Task: estimate the DFT (r2SCAN) result for monoclinic Pr2SiO4Te.
Answer: V/N 18 Å3/atom
Experiment gives it a volume of 17.40 Å³/atom (diffraction).

Task: estimate the DFT (r2SCAN) result for Tl2Ba3Mo3Re2O20 (I41/a).
Answer: mean surface energy of the equilibrium morphology 0.25 J/m^2, fraction of the Wulff shape covered by the predominant {hkl} family 54 %, flatness of the minimum-surface-energy crystal shape 2.85, elongation of the Wulff polyhedron 1, sphericity of the equilibrium crystal shape 0.78 and formation energy E_f of 5 nm NPs -2.273 eV atom⁻¹